## MgO (Fm-3m)
GW (G0W0@PBE) results
calculated minimum vertical band gap: 7.217 eV
measured: band gap 7.8 eV (rock-salt, approximate)

## TiO2 (P6222)
r2SCANh results
calculated E_gap: 4.79 eV
measured: TiO2 (phase not stated): band gap 3.1 eV (approximate)

## AgCu₂Ga (P4/mmm, #123), +3% (001) biaxial strain
r²SCAN results
electronic DOS in a window of about ±0.2 eV centered on the Fermi energy: 0.266 states/eV per atom
average band velocity magnitude at EF: 10.96 10⁵ m/s
average of the two in-plane principal stresses (tension taken as positive): 1.430 GPa

## Cu₂GaAlO₄ (P3̄m1, #164), (0001) biaxial strain, ε∥ = +2%, ε⊥ = 0
PBEsol results
avg. NN distance rNN: 1.888 Å
shortest bond length from Al to its first coordination sphere: 1.956 Å
maximum first-shell bond length around aluminum: 1.956 Å

## MnCoSb6 (C2/m)
PET-OMat-S (machine-learned potential) results
G_VRH: 45.09 GPa
modulus of elasticity (Hill average): 108.9 GPa
Poisson's ratio νH in the Hill approximation: 0.207
polycrystalline longitudinal sound velocity: 4.151 km s⁻¹
vt (polycrystal): 2.521 km s⁻¹
θD^el: 284.8 K

## titanium monoarsenide (P6₃/mmc, #194), +2% (0001) biaxial strain
PET-OMat-S (machine-learned potential) results
energy relative to the unstrained structure: 7.052 meV per atom
average of the two in-plane principal stresses (tension taken as positive): 3.238 GPa

## Heusler TiFe₂Sn
PBE results
cell parameter a: 6.035 Å
mass density: 8.409 g/cm3
avg. NN distance rNN: 2.613 Å
shortest bond length from Fe to its first coordination sphere: 2.613 Å
maximum first-shell bond length around iron: 2.613 Å
measured: a = 6.068 Å (diffraction)

## LuScO₂Br₂ (P4mm, #99), -3.6% (001) biaxial strain
SevenNet-l3i5+D3(BJ) (machine-learned potential) results
lowest optical-branch frequency at the BZ center (negative for an imaginary mode): 61.41 cm-1